Simulation summary

We ran r2SCAN+U on orthorhombic LiVO$_{2}$(SO$_{4}$) (No. 33) and found that its theoretical band gap is 3.92 eV. When triclinic Ni$_{3}$TeO$_{6}$ (No. 1) is calculated with r2SCAN+U, the volume is 10.6 Å³ per atom. Experiment gives Ni3TeO6 (R3) a volume of 10.34 Å³/atom (diffraction). When tetragonal CsTl$_{2}$I$_{2}$Cl (No. 139) is calculated with DFT-HSE06, the theoretical least direct gap is 3.26 eV. We ran DFT-PBE on tetragonal EuLu$_{3}$Al$_{4}$ (No. 139) and found that its formation energy is -0.34 eV per atom. When tetragonal CsAuTe$_{2}$ (No. 127) is calculated with r2SCAN+rVV10, the density is 6.45 g/cm³, the energy above competing phases is -18 meV/atom and the cohesive energy is 3.03 eV/atom. When NaMnF3 (Pnma) is calculated with DFT-r2SCAN, the volume is 12.5 Å³ per atom. In experiments on it, the volume is 12.76 Å³/atom (diffraction). We ran DFT-PBE on tetragonal Ga$_{2}$BiSb (No. 122) and found that its formation energy is -0.07 eV per atom. We ran r2SCAN+rVV10, harmonic on orthorhombic LuSc$_{2}$O$_{3}$Cl$_{3}$ (No. 59) and found that its lowest optical phonon at Γ (negative if imaginary) by r2SCAN is 56 cm⁻¹, its highest phonon at Γ without the LO shift by r2SCAN is 677 cm⁻¹, its lowest phonon among the waves that double the cell (negative if imaginary) by r2SCAN is 22 cm⁻¹, its most imaginary phonon (negative, or 0 if there is none) by r2SCAN is 0 cm⁻¹, its top of the phonon spectrum by r2SCAN is 677 cm⁻¹ and its mean phonon frequency by r2SCAN is 284 cm⁻¹. When kieserite-type MgSeO$_{4}$·H$_{2}$O is calculated with DFT-r2SCAN, the net magnetic moment is 0.00 μB per atom. We ran r2SCAN+rVV10 on Co2RhCl6 (Pnnm) and found that its volume is 19.6 Å³ per atom. When tetragonal Mg$_{4}$PdPt (No. 140) is calculated with DFT-PBE, the density is 5.60 g/cm³, the energy above competing phases is 46 meV/atom, the cohesive energy is 3.13 eV/atom and the states at Fermi level is 0.35 per eV per atom. We ran DFT-r2SCAN on orthorhombic PbTi$_{2}$SnO$_{6}$ (No. 25) and found that its theoretical band gap is 1.57 eV.